First-principles data

With MACE-MPA-0 (machine-learned potential), we obtain for beta-FeB (Pnma) (+1% biaxial strain in the (001) plane) a volume of 8 Å³ per atom. In the lab, unstrained FeB (Pnma) shows a volume of 8.23 Å³/atom (300 K, diffraction).
Calculations on Ag2PtH2 (Immm, no. 71) with DFT (PBEsol) yield a volume of 11 Å³ per atom.
Calculations on Nb7HfC2N6 (Pmm2, no. 25) (under an applied pressure of 10 GPa) with DFT (PBE) yield a volume of 11 Å³ per atom.
Calculations on AgCu2Sn (F-43m) with DFT (PBEsol) yield a volume of 16 Å³ per atom.